* rhombohedral NbZr7C4 (R3m): PBE mass per unit volume 6.378 g/cm3, ⟨dNN⟩ 2.243 Å, a-axis lattice constant 6.584 Å, c 16.22 Å, mean bond length between the Zr site and its 3 nearest neighbours 2.291 Å
* rhombohedral Ni3RuSi4 (R3): PBEsol mass per unit volume 7.023 g/cm3, ⟨dNN⟩ 2.359 Å, a-axis lattice constant 6.356 Å, c 7.898 Å, mean bond length between the Ru site and its 7 nearest neighbours 2.442 Å
* monoclinic ordered Sn0.25Ge1.75C (Cm): PBEsol mass per unit volume 5.855 g/cm3, ⟨dNN⟩ 1.952 Å, a-axis lattice constant 13.39 Å, b 3.467 Å, c 8.581 Å, angle β between the conventional lattice vectors a and c 106.0 deg
* hexagonal TiMoC2 (P63mc), under 6 GPa pressure: PBE mass per unit volume 6.064 g/cm3, ⟨dNN⟩ 2.041 Å, mean bond length between the Ti site and its 4 nearest neighbours 2.052 Å
* orthorhombic Al2CO (Ima2): PBE+D3(BJ) mass per unit volume 2.994 g/cm3, ⟨dNN⟩ 1.907 Å, a-axis lattice constant 6.334 Å, b 6.263 Å, c 9.167 Å; vs experiment: Al2CO (wurtzite, P63mc): density 3.09 g/cm³ (X-ray density)
* TaP (P-6m2): PBEsol mass per unit volume 11.36 g/cm3, ⟨dNN⟩ 2.519 Å, a-axis lattice constant 3.284 Å, c 3.318 Å, mean bond length between the Ta site and its 6 nearest neighbours 2.519 Å; vs experiment: TaP (NbAs type, I41md): density 10.9 g/cm³
* cubic diamond (C), +0.5% isotropic strain within the (001) plane: PBE mass per unit volume 3.466 g/cm3, ⟨dNN⟩ 1.552 Å, minimum first-shell coordination distance d_min of C 1.552 Å, longest C–X distance (X = first-shell neighbor) 1.552 Å, strain component in the direction normal to (001) -0.120 %; vs experiment: unstrained C (cubic, Fd-3m): density 3.51 g/cm³
* Rh2O3(II)-type In2O3: PBEsol mass per unit volume 7.447 g/cm3, ⟨dNN⟩ 2.146 Å, a-axis lattice constant 7.977 Å, b 5.528 Å, c 5.615 Å, minimum In–neighbor distance d_min 2.140 Å; vs experiment: a = 7.929, b = 5.482, c = 5.59 Å (powder, on the paper's own axes); In2O3 (bixbyite, Ia-3): density 7.17 g/cm³ (theoretical (X-ray) density)
* tetragonal CuLiCl2 (P4/mmm): PBEsol mass per unit volume 3.702 g/cm3, ⟨dNN⟩ 2.737 Å, a-axis lattice constant 3.157 Å, c 6.362 Å, mean bond length between the Cu site and its 8 nearest neighbours 2.732 Å
* cubic ZnHf (Pm-3m): PBEsol mass per unit volume 11.71 g/cm3, ⟨dNN⟩ 2.822 Å, a-axis lattice constant 3.258 Å, mean bond length between the Hf site and its 8 nearest neighbours 2.822 Å
* tetragonal GeS2 (P42/mnm): PBEsol mass per unit volume 3.889 g/cm3, ⟨dNN⟩ 2.354 Å, a-axis lattice constant 5.771 Å, c 3.507 Å, mean bond length between the Ge site and its 6 nearest neighbours 2.406 Å; vs experiment: GeS2 (orthorhombic, Fdd2): density 3.01 g/cm³
* MgEu (Pm-3m), -1% uniaxial strain along [001]: PBE mass per unit volume 4.588 g/cm3, ⟨dNN⟩ 3.461 Å, minimum first-shell coordination distance d_min of Mg 3.461 Å, longest Mg–X distance (X = first-shell neighbor) 3.461 Å, average strain perpendicular to the loading direction 0.367 %